DFT results

ReGe [#198] / hybrid DFT (HSE06) (remark: doubtful: it includes the strain energy of another functional's geometry) / formation energy per atom 0.1 eV per atom
In2GaN3 [P3m1] / DFT (PBEsol) (remark: doubtful: two programs disagree under PBEsol) / formation energy per atom -0.1 eV per atom
Ag3Sb11 [Cm] / r2SCAN+rVV10 / formation energy per atom 0.1 eV per atom
RbY2CsS4 [P-6m2] / DFT (r2SCAN) / formation energy per atom -2.2 eV per atom
tilasite (CaMgAsO4F) / r2SCAN+D3(BJ)-ATM (remark: doubtful: it includes the strain energy of another functional's geometry) / formation energy per atom -2.8 eV per atom
CdSc2Ag [P4/mmm] / DFT-LDA / formation energy per atom -0.3 eV per atom
BaNi3Li2 [#191] / hybrid DFT (HSE06) / formation energy per atom 0.1 eV per atom
KCuS [P-6m2] / DFT-LDA / formation energy per atom -0.8 eV per atom
Ni3PdGa8 [Pm-3m] / DFT (PBEsol) / formation energy per atom -0.4 eV per atom
BeCd2O3 [#44] / DFT-LDA (remark: doubtful: it includes the strain energy of another functional's geometry) / formation energy per atom -1.7 eV per atom
NaAuF4 [#140] / optB88-vdW (remark: doubtful: it includes the strain energy of another functional's geometry) / formation energy per atom -1.9 eV per atom
Pb2Cd2S3Te [#160] / DFT (PBEsol) / formation energy per atom -0.4 eV per atom
Cd3Zn2S5 [#160] / PBEsol+D3(BJ) (remark: doubtful: it includes the strain energy of another functional's geometry) / formation energy per atom -0.7 eV per atom
YGeNO2 [#74] / hybrid DFT (HSE06) / formation energy per atom -1.9 eV per atom
Sn2GePb2 [#166] / DFT (PBEsol) / formation energy per atom 0.2 eV per atom
HfNbSnC [#164] / DFT (r2SCAN) / formation energy per atom -0.7 eV per atom
LaTi2SnC [#123] / SCAN+rVV10 / formation energy per atom -0.4 eV per atom
HgS [#136] / DFT (r2SCAN) / formation energy per atom -0.2 eV per atom; vs expt.: HgS (P3121): formation enthalpy -58.2 kJ/mol (298 K, red form)
TiVMo2O6 [#146] / DFT (r2SCAN) (remark: doubtful) / formation energy per atom -2.3 eV per atom
CsNaCaH4 [#107] / PBEsol+D3(BJ) / formation energy per atom -0.3 eV per atom
Mg2PSb3 [#36] / MACE-MPA-0 (machine-learned potential) / formation energy per atom 0.0 eV per atom
InLaPt4 [#216] / r2SCAN+SOC / formation energy per atom -0.9 eV per atom
AlPOTeSe2 [#1] / r2SCAN+D3(BJ)-ATM / formation energy per atom -0.8 eV per atom
Pb2Be2SSe3 [P3m1] / DFT-LDA (remark: doubtful: it includes the strain energy of another functional's geometry) / formation energy per atom -0.5 eV per atom
AgPd [#141] / MACE-MPA-0 (machine-learned potential) / formation energy per atom 0.0 eV per atom
RuPtNiAl3 [#99] / DFT (r2SCAN) / formation energy per atom -0.9 eV per atom
La2AlGaO6 [#148] / DFT (r2SCAN) / formation energy per atom -3.3 eV per atom
Cd3Hg3Se2Te4 [#21] / optB88-vdW (remark: doubtful: it includes the strain energy of another functional's geometry) / formation energy per atom -0.3 eV per atom
beta-PdCu / RPA@r2SCAN / formation energy per atom -0.2 eV per atom; vs expt.: formation enthalpy -0.131 eV/atom
LiZrRuAs [#216] / SevenNet-0+D3(BJ) (machine-learned potential) / formation energy per atom -0.5 eV per atom
Y2Ga3N5 [#44] / PET-MAD-S 1.6 (machine-learned potential) / formation energy per atom -1.0 eV per atom
Ca2LaSe3 [#71] / DFT (r2SCAN) / formation energy per atom -2.2 eV per atom